Computed values

| formula | symmetry | experiment | functional | result |
|---|---|---|---|---|
| tetragonal Rb2GeCl4 | I4/mmm | - | DFT-r2SCAN | net magnetization 0.00 μB per atom |
| hexagonal ScMn6Ge6 | P6/mmm | volume 14.33 Å³/atom (diffraction) | DFT-PBE | cell volume per atom 14.2 Å³ per atom |
| monoclinic Mn3Cl8 | C2/m | - | r2SCAN+rVV10 | theoretical density 2.95 g/cm³; decomposition energy ΔE_d (compound minus competing phases) 21 meV per atom; crystal binding energy relative to isolated atoms 3.36 eV/atom |
| trigonal SrNiTeO6 | P312 | - | r2SCAN+U | cell volume per atom 13.2 Å³ per atom |